Calculated properties

Formula & Symmetry & System & experimental value & Theory & Remark & Result \\
\hline
NiGe(OH)6 & R-3 & - & - & r2SCAN+U & - & heat of formation -1.32 eV/atom \\
Ag$_2$HgO$_4$Si & Fmm2 & - & - & r2SCAN+rVV10 & - & theoretical bandgap 0.06 eV \\
magnesium cadmium zinc telluride (MgCd$_2$ZnTe$_4$) & P$\bar{4}$m2 & - & - & hybrid DFT (HSE06) & - & theoretical bandgap 2.01 eV \\
Zr-Rh-In-Al compound Zr$_7$RhInAl & P4mm & - & - & DFT (r2SCAN) & - & net magnetic moment μ 0.00 Bohr magnetons per atom \\
calcium rhenium oxide (Ca$_4$Re$_7$O$_{28}$) & C2/c & - & - & DFT (r2SCAN) & - & elastic shear modulus 18 GPa; E 48 GPa \\
scandium tungsten boride (Sc$_2$W$_5$B$_7$) & Cmcm & (111) surface plane & - & DFT (r2SCAN) & - & surface energy γ 2.84 J/m^2 \\
calcium zirconium oxide (CaZr$_2$O$_5$) & C2/c & - & - & DFT (r2SCAN) & - & net magnetic moment μ 0.00 Bohr magnetons per atom \\
S$_3$ScSi & C2/m & - & - & DFT (r2SCAN) & - & net magnetic moment μ 0.00 Bohr magnetons per atom \\
gamma AlTi & - & - & formation enthalpy -72.7 kJ/mol & DFT (r2SCAN) & - & heat of formation -0.44 eV/atom \\
lutetium silver antimonide (Lu$_3$Ag$_3$Sb$_4$) & P6$_3$mc & treated as non-magnetic & - & DFT (r2SCAN) & - & heat of formation -0.62 eV/atom \\
Al$_2$O$_4$Zn spinel & - & $\mathrm{La_{Zn}}$ center & - & a hydrogen-like model (on r2SCAN's band mass) & a hydrogen-like estimate & E$_C$ − E$_D$ (DD-RSH-CAM) 0.07 eV; depth of the deepest CTL from the closest band edge (DD-RSH-CAM functional) 0.07 eV \\
B$_7$SiTi$_4$ & P$\bar{3}$m1 & - & - & DFT (r2SCAN) & - & cell volume per atom 9.4 Å³ per atom \\
Ag$_{15}$Ba$_{16}$HNSb$_{15}$ & Amm2 & - & - & HSEsol & - & ρ$_{calc}$ 6.46 g/cm^3; energy above the convex hull of competing phases 35 meV atom⁻¹ \\
Ge$_2$Pd$_6$Te & Pnma & - & - & r2SCAN+rVV10 & - & net magnetic moment μ 0.00 Bohr magnetons per atom \\
AgBeGeNaO$_4$ (010) & Pc & - & - & DFT (r2SCAN) & - & VBM depth below vacuum 4.97 eV \\
magnesium nickel tin oxide (MgNi$_7$Sn$_4$O$_{16}$) & R$\bar{3}$m & - & - & hybrid DFT (HSE06) & - & theoretical bandgap 2.44 eV \\